DFT results

double perovskite LiNd₂OsO₆ / r²SCAN / formation enthalpy -2.7 eV/atom
SrAgSF (space group P4/nmm) / r²SCAN / formation enthalpy -2.3 eV/atom
CuAlGeSe₄ (space group I-4) / r2SCAN+rVV10 / mass per unit volume 4.88 g/cm^3 / formation energy ΔE_cp relative to the most competing phases -9 meV per atom / E_coh 3.81 eV/atom [measured: CuAlGeSe4 (tetragonal): density = 4.76 g/cm³ (X-ray density)]
ZnV2O4 (space group Fd-3m) / r²SCAN / mean atomic volume 10 Å3/atom [measured: volume = 10.62 Å³/atom (diffraction)]
RbMn₂AlO₆ (space group P-31m) / HSE06 / calculated band gap E_g 4.2 eV
NaCrO(SO4) (space group C2/c) / r2SCAN+U / mass per unit volume 3.49 g/cm^3
La₄Mn₃O₁₂ (space group I4/m) / PBE / formation enthalpy -2.6 eV/atom
Ni2B (space group I4/mcm) / r²SCAN / formation enthalpy -0.3 eV/atom [measured: formation enthalpy = -63.8 kJ/mol (tetragonal, 298 K)]
Mn4Co4SiP3 (space group Pm) / r²SCAN / mean atomic volume 11 Å3/atom
LiBiO₂ (space group P4mm) / HSE06 / calculated E_g^dir 2.57 eV
Ac₂MgO₄ (space group I4/mmm) / r2SCAN+U+rVV10 / mass per unit volume 8.07 g/cm^3
MnPdAs (space group F-43m) / r2SCAN+rVV10 / net spin moment 1.4 μB per atom
Li₄TiO₄ (space group P-42₁c) / HSE06 / calculated band gap E_g 6.5 eV
IrPSe (space group Pca2₁) / HSE06+D3 / calculated band gap E_g 2.1 eV
Rh2CdIn (space group Fm-3m) / r²SCAN / mean atomic volume 16 Å3/atom
In₂SiF₆ (space group Fm-3m) / r2SCAN+rVV10 / net spin moment 0.0 μB per atom
UNpCl₈ (space group I-4) / r2SCAN+U / mean atomic volume 26 Å3/atom
Ba₂Bi₂O₅ (space group P2₁/c) / PBE / mass per unit volume 7.20 g/cm^3 / formation energy ΔE_cp relative to the most competing phases -33 meV per atom / E_coh 4.63 eV/atom
CrTaO₄ (space group I4₁md) / r2SCAN+U / site magnetic moment (max.) 2.44 μ_B / saturation magnetic polarisation J_s 0.00 T / lowest energy among non-FM spin configurations, referenced to FM -0.7 meV per magnetic atom
MnSnF₈ (space group Cmmm) / r2SCAN+rVV10 / site magnetic moment (max.) 2.31 μ_B / saturation magnetic polarisation J_s 0.00 T / lowest energy among non-FM spin configurations, referenced to FM -1 meV per magnetic atom
Eu3SiO5 (space group P63mc) / r²SCAN / bulk modulus 97 GPa
AgFePdF₆ (space group Pmma) / r2SCAN linear response, mean field / mean-field T_N from linear-response exchange constants 893 K
NaLa3CdO6 (space group R-3c) / r2SCANh / calculated E_g^dir 4.09 eV / mass per unit volume 6.92 g/cm^3 / formation energy ΔE_cp relative to the most competing phases 56 meV per atom
Sn₉Si₁₆O₃₀S₂₀ (space group P-1) / r2SCAN+rVV10 / mass per unit volume 3.21 g/cm^3 / formation energy ΔE_cp relative to the most competing phases 50 meV per atom / E_coh 5.40 eV/atom
SrCdO2 (space group R-3m) / HSE06 / formation enthalpy -1.9 eV/atom
Tl2SiCl6 (space group P-3m1) / r2SCAN+rVV10 / formation enthalpy -1.3 eV/atom
Li₂ZrBr₄Cl₂ (space group Fddd) / r²SCAN / calculated E_g^dir 3.14 eV
Cs₂NaMoF₆ (space group Fm-3m) / r2SCAN+U / mass per unit volume 4.78 g/cm^3 / formation energy ΔE_cp relative to the most competing phases -62 meV per atom
CaFe₃Ti₄O₁₂ (space group Im-3) / r2SCAN+U (remark: the magnetic order is undecided) / net spin moment 0.6 μB per atom
rock-salt PbS / r2SCANh / formation enthalpy -0.7 eV/atom [measured: formation enthalpy = -24 kcal/mol, or -0.52 eV/atom (galena, 298 K)]
Si₂O₃(OH)₂·2H₂O (space group Cc) / DD-r2SCANH / energy by which the lowest direct gap exceeds the band gap with the DD-r2SCANH functional 0.04 eV
NaEuO₂ (space group R-3m) / r²SCAN (remark: the magnetic order is undecided) / site magnetic moment (max.) 5.98 μ_B / saturation magnetic polarisation J_s 1.21 T / lowest energy among non-FM spin configurations, referenced to FM 0.0 meV per magnetic atom